Computed values

Bi2OS2 (space group P4/nmm) / HSE06+D3 / unit-cell parameter a: 3.930 Å / c-axis lattice parameter: 13.97 Å / density: 7.669 g cm⁻³ / average nearest-neighbor distance: 2.488 Å / shortest S nearest-neighbour distance: 2.490 Å / maximum distance from S to its first-shell neighbors: 2.804 Å; vs lab value: a = 3.961, c = 13.802 Å (tetragonal layered, CeOBiS2 type, 300 K, synchrotron powder XRD)
NiSbO₂ (space group C222₁), FM spin arrangement / v2-sregTM / density of electronic states g(E) within roughly 0.4 eV on either side of the Fermi level: 0.138 states/eV per atom / spin polarization around the Fermi energy: -66.83 % / maximum local spin moment: 0.968 Bohr magnetons
wurtzite GaAs, shear strain of +5.4% between the [0001] and [1-100] directions / LDA / median energy of optical excitations: 3.635 eV / energy relative to the unstrained structure: 7.304 meV/atom / tangential stress: 1.952 GPa
C₂₈H₂₄N₂O₄S₄ (space group P-1), at a pressure of 3 GPa / r²SCAN+rVV10 / average electron effective mass: 1.52 m₀